We ran PBE0 on PbGe2Cl6 (#12) and found that its computed minimum vertical band gap is 4.362 eV. We ran HSE06 on Ge2S5 (#12) and found that its computed minimum vertical band gap is 2.138 eV. We ran HSE06 on Pb7SnS6Se2 (#12) (-1.5% biaxial strain parallel to (100)) and found that its computed minimum vertical band gap is 0.582 eV, its elastic strain energy is 3.248 meV/atom and its average of the two in-plane principal stresses (tension taken as positive) is -1.298 GPa. When ordered Mg0.5Zn0.5Se (#122) is calculated with PBEsol0, the computed minimum vertical band gap is 3.623 eV. When C4H5N3O2 (#1) (at 3 GPa) is calculated with HSE06+D3(BJ), the computed minimum vertical band gap is 3.257 eV. When Sc3IrO6 (R-3) (-1% biaxial strain in the (0001) plane) is calculated with r²SCAN-L, the computed minimum vertical band gap is 2.276 eV. We ran HSE06 on Ag2HgSnSTe3 (Cc) and found that its computed minimum vertical band gap is 0.342 eV. We ran HSE06 on Pb3STe2 (#156) and found that its computed minimum vertical band gap is 1.192 eV. We ran MS0 on PbHg4Se2Te3 (#119) (remark: doubtful: the gap is so narrow that the bands may be crossed or inverted) and found that its computed minimum vertical band gap is 0.064 eV. We ran PBEsol on Ge6TeSe3S2 (P1) and found that its computed minimum vertical band gap is 0.185 eV. When SrScAgTe3 (P21/m) is calculated with WC, the computed minimum vertical band gap is 0.418 eV. We ran r²SCAN50 on ordered BeSn0.5Ge0.5P0.5As1.5 (#1) (at 1 GPa) and found that its computed minimum vertical band gap is 3.543 eV. We ran M06-HF on MgSn2Se3 (#71) and found that its computed minimum vertical band gap is 4.566 eV. We ran rVV10 on C20H16 (#2) (at 3 GPa) and found that its computed minimum vertical band gap is 2.620 eV. When Ca3CdO4 (#47) is calculated with mBJ, the computed minimum vertical band gap is 4.601 eV. When sodium bifluoride (NaHF2) (#166) is calculated with HSE06, the computed minimum vertical band gap is 9.100 eV. When Sn2MgO3 (#31) is calculated with r²SCANh, the computed minimum vertical band gap is 2.241 eV and the median optical transition energy is 5.009 eV. When PbH4 (#15) is calculated with SCAN+rVV10, the computed minimum vertical band gap is 4.234 eV. When Sc2CF2 (#166) is calculated with evGW0@r²SCAN, the computed minimum vertical band gap is 2.888 eV. When Pb3In2O5Se (P4/mmm) is calculated with PBEsol (remark: doubtful: the gap is so narrow that the bands may be crossed or inverted), the computed minimum vertical band gap is 0.814 eV. When tritin tetroxide (Sn3O4) (#14) (uniaxial [001] strain of +0.75%) is calculated with B3LYP, the computed minimum vertical band gap is 3.371 eV. When ordered Ta0.5Nb0.5N (#7) is calculated with r²SCANh, the computed minimum vertical band gap is 1.306 eV. We ran r²SCAN+D3(BJ) on C3H7PO2 (#2) (at 1 GPa) and found that its computed minimum vertical band gap is 4.439 eV. When Li2CuSbS4 (Pc) is calculated with r2SCAN, the computed minimum vertical band gap is 1.256 eV. When ordered Cd0.875Hg0.125Se0.125Te0.875 (#160) is calculated with r2SCAN, the computed minimum vertical band gap is 0.560 eV. When CuCdHgGaSe4 (I-4) is calculated with evGW0@r²SCAN, the computed minimum vertical band gap is 0.448 eV. We ran HSE06 on Cs2InI5 (#123) and found that its computed minimum vertical band gap is 1.740 eV. When V2MoO8 (Cmm2) (+1.5% uniaxial strain along [100]) is calculated with TASK, the computed minimum vertical band gap is 1.852 eV. When CoI3 (#12) (under uniaxial strain of +1.6% in the [010] direction, other dimensions fixed) is calculated with SCAN0, the computed minimum vertical band gap is 2.677 eV. In the lab, unstrained HfO2 (monoclinic, P21/c) shows a smallest direct gap of 5.61 eV (powder, 300 K, diffuse reflectance). When m-hafnium oxide (strained +3% in shear between [010] and [001]) is calculated with HSE06, the computed minimum vertical band gap is 5.783 eV, the hole effective mass (harmonic mean over directions) is 2.455 m₀, the elastic strain energy is 3.390 meV/atom and the σ_shear is 3.170 GPa. When ordered BiScSe2Te0.25S0.75 (#6) (same cell size and shape as Bi4As4Se8TeS3) is calculated with r²SCAN+D3(BJ), the computed minimum vertical band gap is 1.063 eV. Experimentally, TiO2 (anatase, I41/amd) has a smallest direct gap of 3.5 eV. When ramsdellite titanium dioxide (#62) is calculated with HSE06, the computed minimum vertical band gap is 4.270 eV.